DFT results

compound; symmetry; functional; result; observed
AgSbS2; No. 28; MACE-MPA-0+D3(BJ) (machine-learned potential); volume 22 Å³/atom; AgSbS2 (C2/c): volume = 23.17 Å³/atom (diffraction)
SnPo; F-43m; LDA; "density of states within about 0.2 eV of the Fermi level 0.354 states/eV per atom; mean Fermi velocity 4.636 10⁵ m/s; elastic constant C11 26.29 GPa; elastic constant C12 30.35 GPa; elastic constant C44 -11.58 GPa"; -